Calculated properties

compound, space group, case, lab value, method, theoretical widest gap near the Fermi level [eV], theoretical gap between filled and empty levels [eV]
InGaN2, P3m1, "neutral N-on-Ga antisite, 36-atom cell", "In0.5Ga0.5N (alloy, wurtzite, P63mc): band gap 1.75 eV (film, 295 K, optical absorption)", DFT-PBE, 0.246, 0.246